With DFT-PBE, we obtain for Eu2Pt (Pa-3) a maximum local magnetic moment of 6.73 μB, a magnetization of 1.71 T, an absolute DOS spin polarization at E_F of 81 % and an energy change from FM to the most stable non-FM ordering of 10 meV per magnetic atom.
Calculations on CsMn₂P₂ (I4/mmm, tetragonal) with r2SCAN+rVV10 yield a maximum local magnetic moment of 3.47 μB, a magnetization of 0.00 T, an absolute DOS spin polarization at E_F of 0.0 % and an energy change from FM to the most stable non-FM ordering of -257 meV per magnetic atom. Measurements on CsMn2P2 (I4/mmm) find an ordered moment of 2.94 μB (for Mn, at 3.5 K, by neutron diffraction, on a powder).